First-principles data

When Ti3RuCoCu in I4/mmm (-1.5% isotropic strain within the (001) plane) is calculated with PBEsol, the electronic density of states near the Fermi level (within about 0.4 eV) is 0.943 states/eV per atom, the spin polarization P close to the Fermi level is 7.94 %, the highest spin moment of any atom is 0.435 Bohr magnetons, the total energy per atom referenced to zero strain is 4.297 meV/atom and the mean in-plane normal stress in the tension-positive convention is -3.300 GPa. As measured, PuS (Fm-3m) has a density of 10.6 g/cm³ (100% theoretical density). When PuS in Pm-3m is calculated with PBEsol, the density ρ is 11.94 g/cc, the nearest-neighbor distance averaged over all atoms is 2.922 Å, the lattice parameter a is 3.374 Å and the S-site bond length averaged over the 8 nearest neighbours is 2.922 Å. We ran rev-vdW-DF2 on Zn3SiS2F6 in P-3m1 and found that its formation enthalpy is -2.02 eV per atom. When Pt2NiGa in P4/mmm is calculated with r2SCAN, the single-crystal elastic constant C12 is 175.2 GPa, the single-crystal elastic constant C13 is 178.6 GPa, the single-crystal elastic constant C33 is 297.3 GPa, the single-crystal elastic constant C44 is 99.37 GPa, the highest spin moment of any atom is 0.692 Bohr magnetons and the Voigt-Reuss-Hill Poisson ratio ν_VRH is 0.319. We ran rev-vdW-DF2 on TaNbW2Se6Te2 in P3m1 and found that its electronic density of states near the Fermi level (within about 0.4 eV) is 0.533 states/eV per atom. We ran r2SCAN on high quartz (SiO2) (+1.6% axial strain in the [0001] direction) and found that its mean transverse normal strain is -0.663 %. When WMo2S5Te in P3m1 is calculated with r2SCAN+D3(BJ), the formation enthalpy is -0.86 eV per atom. We ran PBEsol on LaGa6Al in P4/mmm (+3% uniaxial strain along [110], other dimensions held) and found that its uniaxial stress (tension positive) is 2.244 GPa. When Ga5AlN3As3 in P3m1 is calculated with BEEF-vdW, the electronic density of states near the Fermi level (within about 0.4 eV) is 0.110 states/eV per atom. In experiments on unstrained MnAl (τ (L1_0), P4/mmm), the density is 5.2 g/cm³. In experiments on unstrained MnAl (τ, tetragonally distorted CsCl type, P4/mmm), a = 2.77, c = 3.54 Å. We ran PBEsol on MnAl in P4/mmm (-2.25% axial strain in the [001] direction) and found that its lattice parameter a is 2.748 Å, its cell length c is 3.360 Å, its density ρ is 5.362 g/cc, its nearest-neighbor distance averaged over all atoms is 2.569 Å, its shortest Mn–neighbor distance in the first coordination shell is 2.569 Å and its maximum first-shell bond length around manganese is 2.748 Å. When Ta2W3Ti2 in R-3m is calculated with EAM (force field), the isotropic shear modulus μ (Hill approximation) is 89.08 GPa, the Young's modulus E in the Hill approximation is 233.2 GPa, the single-crystal elastic constant C11 is 340.4 GPa, the single-crystal elastic constant C12 is 146.5 GPa, the single-crystal elastic constant C13 is 125.9 GPa and the single-crystal elastic constant C33 is 353.8 GPa. We ran r2SCAN on Fe5Al6 in Immm (+0.5% isotropic strain within the (010) plane) and found that its magnetic moment per atom is 0.69 μ_B/atom. We ran WC on LaCuGe in P-6m2 (+0.75% isotropic strain within the (0001) plane) and found that its electronic density of states near the Fermi level (within about 0.2 eV) is 0.661 states/eV per atom, its Fermi velocity averaged over the Fermi surface is 2.581 10⁵ m/s, its total energy per atom referenced to zero strain is 1.391 meV/atom and its mean in-plane normal stress in the tension-positive convention is 1.343 GPa. When BaSr2RhO5 in Immm is calculated with PET-MAD-S 1.6 (machine-learned potential), the isotropic shear modulus μ (Hill approximation) is 57.24 GPa, the Young's modulus E in the Hill approximation is 146.7 GPa, the Voigt-Reuss-Hill Poisson ratio ν_VRH is 0.281, the isotropic aggregate V_P is 5.567 km s⁻¹, the shear sound speed (polycrystalline) is 3.072 km s⁻¹ and the elastic Debye temperature θ_D is 412.6 K. Experiment gives unstrained MnB (Pnma) a volume of 8.59 Å³/atom (300 K, diffraction). When FeB-type MnB in Pnma (+1.5% biaxial strain in the (010) plane) is calculated with PBEsol, the V/N is 8.3 Å³/atom. We ran r2SCAN+D3(BJ) on C2F4 in P2_1/c and found that its V/N is 11.7 Å³/atom. We ran HSE12 on Sc3Si in Pm-3m and found that its electronic density of states near the Fermi level (within about 0.4 eV) is 1.161 states/eV per atom. We ran MS-PBEl on Ca4ZnCu5Sn2 in Amm2 and found that its electronic density of states near the Fermi level (within about 0.4 eV) is 0.423 states/eV per atom. We ran r2SCAN on orthorhombic MnCoSi (-1% axial strain in the [010] direction) and found that its maximum first-shell bond length around silicon is 2.563 Å and its mean transverse normal strain is 0.277 %. Experiment gives NbO2 (I41/a) a volume of 11.59 Å³/atom (diffraction). When NbO2 in I4_1/amd is calculated with r2SCAN, the V/N is 11.8 Å³/atom. We ran HSE06 on Cu2GeTe3 in Cm (Cm order) and found that its electronic density of states near the Fermi level (within about 0.4 eV) is 0.270 states/eV per atom. When Sr2Au3AlSi4 in P-4m2 is calculated with SevenNet-l3i5 (machine-learned potential), the V/N is 20.3 Å³/atom. We ran r2SCAN on CaLaIrZn in Amm2 (ε = -2.25% along [001], all other strain components zero) and found that its nearest-neighbor distance averaged over all atoms is 2.816 Å, its shortest Ca–neighbor distance in the first coordination shell is 3.063 Å and its maximum first-shell bond length around calcium is 3.196 Å. We ran HSE06+D3 on Xe in Im-3m (under +3.6% shear between [001] and [110]) and found that its conduction-band effective mass is 0.46 m0.